C2H6O2N4 (space group P21/c) by r2SCAN+rVV10 => volume per atom 7.8 Å³ per atom; vs measured: volume = 8.79 Å³/atom (293 K, diffraction)
monoclinic PdGeSb (space group P2_1/c, #14) by r²SCAN => Bader partial charge averaged over Pd sites -0.50 e, Bader partial charge averaged over Ge sites 0.27 e, Bader partial charge averaged over Sb sites 0.24 e
monoclinic C2H8Cl2N4NiS2 (space group Cc, #9) by HSE => calculated min. direct gap 3.24 eV
C6H6ClN3O2 (space group Pc) by r2SCAN+rVV10 shifted to the HSE06 gap => energy at which direct absorption first reaches 1 per micrometre 4.15 eV, calculated E_onset − E_g 0.00 eV, energy at which direct absorption first reaches 10 per micrometre 4.41 eV, direct absorption coefficient at 589 nm 0.00 per μm, ideal PCE at 0.5 μm absorber thickness (direct transitions only) 0.0 %
tetragonal Ti3Cu2Au (space group P4mm, #99) by r²SCAN => ρλ along the worst axis 45.9 ×10⁻¹⁶ Ω m²
H6TeO6 (space group P21/c) by r2SCAN+rVV10 => ΔE_hull 0.0 meV per atom, cohesive energy 3.65 eV atom⁻¹, ρ_calc 3.18 g/cm3, ΔH_f (incl. SOC) -1.062 eV atom⁻¹; vs measured: density = 3.07 g/cm³, formation enthalpy = -1298.7 kJ/mol (298 K)
orthorhombic Sr4AlMoO8 (space group Cmmm, #65) by r2SCAN+U => rate of change of the band gap with pressure -0.3 meV/GPa, calculated change in band gap per unit volumetric strain 0.05 eV, calculated slope of the minimum direct gap vs. ln(V/V_0) 0.06 eV, logarithmic derivative of the magnetic moment with respect to volume 0.17, bulk modulus −V(∂P/∂V) 138 GPa
monoclinic Hf2Nb3P2 (space group C2/m, #12) by r²SCAN => nearest-neighbour bond length d(Nb–P) 2.54 Å, nearest-neighbour bond length d(Hf–P) 2.70 Å
triclinic Nd(NO3)3·6H2O (space group P-1, #2) by r2SCAN+rVV10 => occupation n_2p per N atom 1.8, band center ε_2p − E_VBM of occupied N states -7.62 eV, occupation n_1s per H atom 0.4, band center ε_1s − E_VBM of occupied H states -6.62 eV, occupation n_5d per Nd atom 1.1, band center ε_5d − E_VBM of occupied Nd states -3.53 eV
orthorhombic Sc5Co2In4 (space group Pbam, #55) by r²SCAN => logarithmic derivative of the magnetic moment with respect to volume 2.00, bulk modulus −V(∂P/∂V) 82.1 GPa
monoclinic MgNb2Co3Bi3 (space group Cc, #9) by r²SCAN => energy offset between the first and second valence bands 0.02 eV
cubic ScZrW4 (space group F-43m, #216) by r²SCAN => distance between nearest tungsten atoms 2.69 Å, nearest-neighbour bond length d(Sc–W) 3.16 Å, nearest-neighbour bond length d(Zr–W) 3.16 Å
triclinic Ag3Mg4Mo6O24 (space group P-1, #2) by HSE => calculated E_g 0.00 eV
orthorhombic PuOCl2 (space group Immm, #71) by HSE => calculated min. direct gap 3.03 eV
CaFeZrNbO7 (space group Cc) by r2SCAN+U => occupation n_2p per O atom 5.0, band center ε_2p − E_VBM of occupied O states -2.55 eV
tetragonal CaLa3In4 (space group P4/mmm, #123) by r²SCAN => Bader partial charge averaged over Ca sites 1.30 e, Bader partial charge averaged over La sites 1.19 e, Bader partial charge averaged over In sites -1.22 e